Calculated properties

We ran PBE+D3(BJ) on antiperovskite AlLa3C and found that its density of electronic states g(E) within roughly 0.2 eV on either side of the Fermi level is 0.725 states/eV per atom.

We ran vdW-DF-cx on ZnFeSSe (space group Cm, No. 8) (ε_biax = +0.8% in the (001) plane) and found that its net magnetic moment μ is 0.00 Bohr magnetons per atom.

We ran HSE06@PBE on a sheet of InS and found that its EA is 4.40 eV.

When HfZr2TiO8 (space group Pm) (+2.4% uniaxial strain along [100]) is calculated with DFT (PBE), the reciprocal of the direction-averaged inverse hole effective mass is 2.866 m_0, the elastic strain energy is 2.146 meV atom⁻¹ and the uniaxial stress σ (positive in tension) is 1.454 GPa.

When a sheet of Hf2TeSeS2 (+1.5% biaxial strain in its plane) is calculated with DFT (PBEsol), the ionization potential (IP) is 5.57 eV.

We ran PBE+D3(BJ) on AlB7N8 (space group Imm2, No. 44) (under 2 GPa) and found that its a is 2.572 angstrom, its unit-cell parameter b is 24.73 angstrom, its c lattice constant is 4.524 angstrom, its mass per unit volume is 2.479 g/cm^3, its average nearest-neighbor distance is 1.474 angstrom and its minimum distance from Al to its nearest neighbors is 1.612 angstrom.

When CrTiN2 (space group P3m1, No. 156) (+1.5% strain applied along the [0001] axis) is calculated with DFT (PBE), the density of electronic states g(E) within roughly 0.2 eV on either side of the Fermi level is 0.669 states/eV per atom, the avg. Fermi velocity v_F is 3.300 10⁵ m/s, the spin polarization near the Fermi level is -17.94 %, the maximum site-projected spin moment is 2.115 μ_B, the elastic strain energy is 0.839 meV atom⁻¹ and the uniaxial stress σ (positive in tension) is 1.541 GPa.

We ran DFT (PBEsol) on α-Sn2P2O7 (space group P21/c, No. 14) (ε_biax = -0.5% in the (001) plane) and found that its longest O bond length in the first coordination shell is 1.590 angstrom and its out-of-plane strain ε_⊥ for the (001) orientation is 0.159 %.

When Sn2GePb (space group Pmm2) is calculated with PET-MAD-S 1.6 (machine-learned potential), the atomic volume is 33.9 A^3/atom.

We ran r²SCAN+rVV10 on CuSn (space group P6/mmm) (+1.2% biaxial strain in the (0001) plane) and found that its density of electronic states g(E) within roughly 0.2 eV on either side of the Fermi level is 0.382 states/eV per atom, its elastic strain energy is 1.778 meV atom⁻¹ and its average of the two in-plane principal stresses (tension taken as positive) is 0.973 GPa.

When GeSiO4 (space group C2, No. 5) (ordered C2 structure with 12% unlike-atom pairs) is calculated with DFT (PBE) (remark: doubtful: the cells may differ in a second way, such as a distortion that only some of them made, so their differences needn't come from the stated change), the ΔE relative to the C2 ordered structure (75% unlike pairs) is -14.57 meV atom⁻¹.

When CsKH6SnO6 (space group R3, No. 146) (ε_biax = +3% in the (0001) plane) is calculated with MACE-MPA-0 (machine-learned potential), the elastic strain energy is 0.847 meV atom⁻¹ and the average of the two in-plane principal stresses (tension taken as positive) is 0.390 GPa.

When L12-ordered CuAu3 (-1% strain applied along the [001] axis) is calculated with DFT-LDA, the atomic volume is 15.5 A^3/atom. As measured, unstrained CuAu3 (Pm-3m) has a volume of 15.58 Å³/atom (diffraction).

When Cu2CdMgO4 (space group P3m1, No. 156) is calculated with DFT (PBEsol), the calculated E_g is 0.00 eV.

When a sheet of ZrS2 (under an in-plane biaxial strain of +0.75%) is calculated with r2SCAN meta-GGA, the ionization potential (IP) is 6.85 eV.

When ZnCdMgTe3 (space group P3m1, No. 156) is calculated with PBE+D3, the average electron effective mass is 0.11 m_0.